Computed values

Nb4NiSn2 (space group I4/mcm, #140) | r²SCAN | crystal density 8.20 g/cc | ΔE vs. competing phases 108 meV per atom | cohesive energy Ec 5.42 eV per atom | electronic DOS g(EF) 0.81 per eV per atom
BaAl4Se7 (space group Pc) | PBEsol | crystal density 4.27 g/cc | ΔE vs. competing phases 33 meV per atom
Mg4ZnSe5 (space group Cmc21, #36) | r²SCAN | E_f -1.34 eV per atom
Sr3Ga2O6 (space group R3c, #161) | r²SCAN | modulus of elasticity in shear 38 GPa | E 100 GPa
Mg2Sn3O8 (space group P63mc) | a hybrid's calculation of manganese's light (HSE06 ΔSCF on r2SCAN+U's structure, scaled to measurement) | emission energy Eem of Mn²⁺ 2.18 eV
Li8Cd (space group I4/mmm) | r²SCAN | crystal density 1.58 g/cc | ΔE vs. competing phases 3 meV per atom | cohesive energy Ec 1.60 eV per atom | electronic DOS g(EF) 0.45 per eV per atom
YCoIn5 (space group P4/mmm, #123) | r²SCAN | bulk modulus B0 77 GPa
Sr2AlNbO6 (space group Fm-3m, #225) | r²SCAN | theoretical E_gap 3.48 eV
PrNi2Bi2 (space group P4/nmm, #129) | r2SCAN+rVV10 (remark: 4f moments left out) | net magnetic moment μ 0.00 μB per atom
Y6TeO12 (0001) surface (space group R-3, #148) | r2SCAN+rVV10 | valence band maximum below the vacuum level 6.29 eV
dolomite-type SrMg(CO3)2 | r²SCAN | degree of elongation of the equilibrium particle shape 1 | equilibrium morphology flatness 1.356 | fraction of the Wulff shape covered by the predominant {hkl} family 85 % | Wulff-averaged surface energy 0.53 J/m2 | formation energy of a 5 nm nanoparticle -2.274 eV per atom | equilibrium morphology sphericity 0.85
Ba3Lu2O7 (space group I4/mmm, #139) | r²SCAN | V/N 16.7 A^3/atom
Rb2HfSe3 (space group Cmcm, #63), V_Se (q = 0), at the Se-rich extreme | r2SCAN+rVV10 | E_f 4.07 eV
LiCaN (space group Pnma) | r2SCAN+rVV10 | E_f -0.81 eV per atom; vs observed: formation enthalpy = -217 kJ/mol (powder, high-temperature oxide melt drop solution calorimetry)
MgHg2CdS4 (space group I-42m, #121) | r2SCAN+rVV10 (remark: no self-trapped carrier was found) | EST (hole) 0.00 eV
MoRu3P2 (112) surface (space group Pmn21, #31) | r²SCAN | γ_surf 2.22 J/m2
Lu16Zr15SnO56 (space group Cm, #8) | r²SCAN | net magnetic moment μ 0.00 μB per atom
Hf3As (space group C2/c) | r²SCAN | crystal density 12.71 g/cc | ΔE vs. competing phases -42 meV per atom | cohesive energy Ec 6.21 eV per atom | electronic DOS g(EF) 0.50 per eV per atom
Ti2Ge (space group P-62m), (11-21) surface | RPBE | Ead of Cl using RPBE -2.69 eV | OH adsorption energy using the revised PBE functional of Hammer, Hansen and Nørskov -2.45 eV | Cl adsorption energy minus OH adsorption energy (RPBE) -0.245 eV
Y2BiO2 (space group I4/mmm) | PBEsol | V/N 19.6 A^3/atom
Ba2Y2O5 (space group C2/m), interstitial H | derived from the study of a defect (r2SCAN, against HSE06's band edges), and from the study of self-trapping (r2SCAN, with the carrier's self-interaction removed) | reaction energy for replacement of a hole by a proton -1.13 eV
Cu2MgSiSeS3 (space group Pmn21, #31) | an optimally tuned hybrid (PBE-based) | tuned short-range exact-exchange mixing parameter 26.2 % | second central moment of the Wannier function used in the tuning procedure 3.91 Å²
FeSi4P4 (space group P1) | the study of doping limits (r2SCAN, against HSE06's band edges) | E_CBM − E_pin for n-type doping -0.394 eV | VBM-referenced Fermi energy at the hole-doping limit 0.53 eV
Sm2Co5B4 (space group Fmmm, #69) | r²SCAN | V/N 11.5 A^3/atom